## AgMn₂InTe₄ (No. 121)
LDA results
remark: doubtful: it includes the strain energy of another functional's geometry
formation energy: 0.11 eV per atom

## Nb₆GaBi (No. 200)
HSE06 results
calculated electronic band gap: 0.00 eV

## Sc₂AgGa₃ (No. 156)
r2SCAN+rVV10 results
density of states within about 0.2 eV of the Fermi energy: 0.249 states/eV per atom

## NaPtPO₄ (No. 140)
r2SCAN+D3(BJ)-ATM results
remark: doubtful
direction-averaged hole mass m_h (harmonic mean): 4.693 m_0

## trigonal cesium bismuth bromide, +3% biaxial strain parallel to (0001)
PBEsol results
remark: without LO-TO splitting
highest Γ-point phonon frequency: 185 cm^-1
measured: unstrained Cs3Bi2Br9 (vacancy-ordered layered perovskite, P-3m1): highest zone-centre phonon 190 cm⁻¹ (300 K, Raman spectroscopy)

## CsBeP (P63/mmc)
PBEsol results
remark: doubtful: the gap is so narrow that the bands may be inverted
electron effective mass m*: 0.28 m_0

## LuZr₃N₄ (No. 65)
PBEsol results
formation energy: -1.95 eV per atom

## TiO (P-62m), -2.4% biaxial strain in the (10-10) plane
HSE06 results
average volume per atom: 9.8 Å³/atom
measured: unstrained TiO (Fm-3m): volume 9.89 Å³/atom (diffraction)

## Sc₆P₃TeSe₂ (No. 12)
r2SCAN results
ρ_calc: 4.397 g/cc
mean nearest-neighbour (NN) spacing: 2.648 Å
lattice constant a: 6.640 Å
lattice parameter b: 11.49 Å
length of lattice vector c: 6.786 Å
interaxial angle β in the conventional cell: 109.1 °

## zircon-type LuVO4 (I41/amd)
DD-r2SCANH results
calculated minimum direct band gap: 5.455 eV
measured: band gap 3.87 eV (luminescence excitation spectra)

## LiCo₂Si (No. 225)
HSE06 results
formation energy: -0.20 eV per atom

## RhTeS₂ (No. 12), +0.8% biaxial strain parallel to (001)
PET-OMat-S (machine-learned potential) results
average volume per atom: 21.7 Å³/atom